Task: estimate the DFT (LDA) result for Hg4Se3Te (P3m1) (constrained to the Cd4Se3Te lattice).
Answer: computed band gap 0.00 eV

Q: What does DFT-HSE06 give for Ga2YN3 (P2_1/m)?
A: The computed band gap is 2.18 eV.

Task: estimate the HSE06@PBE result for Ruddlesden-Popper Ba2PbO4 (I4/mmm).
Answer: computed band gap 2.21 eV
Measurements on it find a band gap of 1.7 eV (tetragonal, powder).

Q: What does WC give for WO3 (P4/nmm) (-1% biaxial strain in the (110) plane)?
A: The computed band gap is 0.57 eV.
In the lab, WO3 (P21/c) shows a band gap of 2.7 eV (n-type).

Task: estimate the HSE06@PBE result for InBN2 (P3m1).
Answer: computed band gap 1.88 eV

Q: What does HSE06@PBE give for Li6O2ClBr (P4/mmm) (+2% biaxial strain in (001), no Poisson relaxation)?
A: The computed band gap is 6.08 eV.

Task: estimate the SCAN result for LiIr (P-6m2).
Answer: computed band gap 0.00 eV

Q: What does PBE+D3(BJ) give for Sn3S4Se2 (Cm) (-0.75% biaxial strain in the (001) plane)?
A: The computed band gap is 0.85 eV.

Q: What does WC give for PbAsO3 (Fm-3m) (under 2 GPa)?
A: The computed band gap is 0.44 eV.

Task: estimate the PBE0 result for LiBr (F-43m).
Answer: computed band gap 6.93 eV
In the lab, LiBr (NaCl structure, Fm-3m) shows a band gap of 7.6 eV.

Q: What does DFT (LDA) give for Ti3V2CN4 (R-3m) (+2.4% uniaxial strain along [11-20], other dimensions held)?
A: The computed band gap is 0.00 eV.

Task: estimate the DFT-HSE06 result for GaAlCu2O4 (P312).
Answer: computed band gap 2.97 eV
In experiments on CuAl0.5Ga0.5O2 (alloy, R-3m), the band gap is 2.84 eV (optical absorption).

Q: What does rVV10 give for CoNiSn2 (Pmm2) (-1.2% uniaxial strain along [100])?
A: The computed band gap is 0.00 eV.

Task: estimate the AM05 result for NiPd2CoGe4 (Pm) (uniaxially strained by +1.5% along [001]).
Answer: computed band gap 0.00 eV

Task: estimate the RPBE result for CdGeSi2O7 (C2) (constrained to the CdSnSi2O7 lattice).
Answer: computed band gap 2.16 eV

Task: estimate the DFT-PBE result for Cu5In3O4 (Pm) (under 3 GPa).
Answer: computed band gap 0.00 eV

Q: What does HSE06@PBE give for SrKBr3 (P4/mbm) (constrained to the KSrCl3 lattice)?
A: The computed band gap is 5.19 eV.

Task: estimate the WC result for Ge15Si (Pm).
Answer: computed band gap 0.00 eV

Q: What does DFT-HSE06 give for TiHf3O8 (P-4m2)?
A: The computed band gap is 3.79 eV.

Task: estimate the DFT-HSE06 result for K2CdHgCl6 (P4/mmm) (at 1.5 GPa).
Answer: computed band gap 1.16 eV

Q: What does optB86b-vdW give for ZnCu2Ga (P4/mmm) (constrained to the NiCu2Zn lattice)?
A: The computed band gap is 0.00 eV.

Q: What does HSE06@PBE give for NaIO2F2 (Cmcm) (+1.2% (010) biaxial strain)?
A: The computed band gap is 5.79 eV.

Task: estimate the TPSS result for ZrTe2 (P-3m1) (-0.5% (0001) biaxial strain).
Answer: computed band gap 0.00 eV

Q: What does RPBE give for a sheet of PbSe?
A: The computed band gap is 1.49 eV.